DFT results

* orthorhombic CO6Si2 (C222): r²SCAN electron effective mass m* 0.54 m_e
* Zr2AgC (P63/mmc), -0.5% biaxial strain in the (0001) plane: GGA-PBEsol ε_⊥ (normal to the (0001) plane) 0.365 %
* rhombohedral Ba6BiNa2O12Sb (R-3): DFT-LDA ΔE_f -2.52 eV/atom
* Cu2ZnSnS4 (I-42m): PET-OMAD-S (machine-learned potential) ΔE_f -0.49 eV/atom [expt.: Cu2ZnSnS4 (I-4): formation enthalpy = -467.6 kJ/mol]
* CrOBr, sheet, on the lattice of CrOCl: r²SCAN min. optical phonon freq. at Γ (imag. as negative) 57.29 1/cm
* tetragonal Au2LaMn (P4/mmm), biaxial ε_∥ = -1%, (001) plane: GGA-PBEsol magnetization M 1.04 μ_B/atom
* zinc-blende AsGa, -4.5% strain applied along the [111] axis: PBE+D3(BJ) energy relative to the unstrained structure 18.84 meV atom⁻¹, axial stress under uniaxial loading (tensile positive) -5.751 GPa
* Ba2TaSnO6 (P4/mmm), +2.4% biaxial strain in the (100) plane, other dimensions held: GGA-PBEsol density of states within about 0.2 eV of the Fermi energy 0.091 states/eV per atom, energy relative to the unstrained structure 15.85 meV atom⁻¹, direction-averaged in-plane stress σ_ip (positive for tension) 6.963 GPa
* NaAgO (P4/mmm): SevenNet-l3i5 (machine-learned potential) (remark: without LO-TO splitting) highest Γ-point phonon frequency 485 1/cm
* monoclinic ordered Sn0.1Ge0.8Si0.1 (Cm), biaxial ε_∥ = -1.5%, (001) plane: GGA-PBEsol first-shell Sn bond distance (max.) 2.622 Å, ε_⊥ (normal to the (001) plane) 0.957 %
* alpha-CsO4Re: MACE-MPA-0 (machine-learned potential) atomic volume 24.1 Å³/atom
* trigonal CdPbSSe (P3m1), -1% strain applied along the [11-20] axis: PET-MAD-S 1.6 (machine-learned potential) energy relative to the unstrained structure 0.438 meV atom⁻¹, axial stress under uniaxial loading (tensile positive) -0.568 GPa
* Sc3V3N8 (P-6): GGA-PBE electron effective mass m* 2.02 m_e
* rhombohedral ordered In0.8Al0.2P0.6As0.4 (R3m), biaxial ε_∥ = -0.8%, (0001) plane: MACE-MPA-0 (machine-learned potential) energy relative to the unstrained structure 1.407 meV atom⁻¹, direction-averaged in-plane stress σ_ip (positive for tension) -1.068 GPa
* tetragonal O2Si (I41/amd), -1.6% strain applied along the [100] axis: BKS (force field) atomic volume 8.2 Å³/atom [expt.: unstrained O2Si (P3121): volume = 12.62 Å³/atom (diffraction)]
* ordered MoS1.5Te0.25Se0.25, two-dimensional crystal, ε_biax = +1.5% in plane: GGA-PBE (remark: doubtful) electron affinity χ 4.56 eV
* orthorhombic CsPbBr3 (Pnma), +2% uniaxial strain along [100]: r²SCAN unit-cell edge length a 10.04 Å, lattice parameter b 4.579 Å, cell parameter along the c axis 16.85 Å, density 4.970 g/cm³, average distance from each atom to its closest neighbor 3.119 Å, minimum first-shell distance around Pb 2.868 Å [expt.: CsPbBr3 (perovskite, Pnma): a = 5.874 Å (on the paper's own axes); unstrained CsPbBr3 (orthorhombic, Pnma): density = 4.87 g/cm³ (300 K)]
* orthorhombic NbO5Ta (Pmm2), +0.5% strain applied along the [001] axis: GGA-PBE first-shell O bond distance (max.) 2.203 Å, mean lateral strain ε_lat -0.180 %
* monoclinic ordered Sn0.75Ge0.25O (Cm), +2% strain applied along the [001] axis: rev-vdW-DF2 atomic volume 17.3 Å³/atom
* tetragonal ordered Ca3Sn0.5Ge0.5O (P4/mmm), biaxial ε_∥ = -1.2%, (001) plane: DFT-LDA atomic volume 20.2 Å³/atom
* tetragonal C2MoTa (P4/mmm): GGA-PBE bulk elastic modulus 333 GPa
* tetragonal As3Ge5 (P4/mmm), P4/mmm chemical order, 58% hetero-pairs: r²SCAN (remark: doubtful) density of states within about 0.2 eV of the Fermi energy 0.487 states/eV per atom
* monoclinic HfO5W (Pm), biaxial ε_∥ = -1%, (010) plane: GGA-PBEsol first-shell W bond distance (max.) 2.048 Å, ε_⊥ (normal to the (010) plane) 0.121 %
* monoclinic AsB2GaN2 (Cm), biaxial ε_∥ = +2.4%, (001) plane: GGA-PBEsol (remark: doubtful) harmonic mean of the directional hole effective masses 0.308 m_e
* cubic AuInSn2 (Fm-3m): GGA-PBE atomic volume 24.9 Å³/atom
* orthorhombic B3N4Sc (Imm2), fixed AlB3N4 cell: rVV10 density of states within about 0.2 eV of the Fermi energy 0.130 states/eV per atom
* SnZnS2, sheet, on the lattice of SnZnSe2: r²SCAN (remark: doubtful) ionization energy 6.22 eV
* orthorhombic ordered InP0.25As0.75 (Amm2): optB88-vdW (remark: doubtful: it includes the strain energy of another functional's geometry) energy relative to the Pmm2 ordering 1.694 meV atom⁻¹
* orthorhombic ordered W0.5Mo0.5N (Imm2), (010) plane strained biaxially by +1.6%, remaining dimensions unchanged: AM05 calculated band gap E_g 0.00 eV
* Li3Ni3AgO8 (R-3m): GGA-PBEsol calculated band gap E_g 0.00 eV
* GaHO2, sheet: PBEsol+D4 electron affinity χ 2.99 eV
* GeSe (P63/mmc): LDA (VWN) calculated band gap E_g 0.00 eV [expt.: GeSe (Pnma): band gap = 1.13 eV (single crystal, room-temperature absorption)]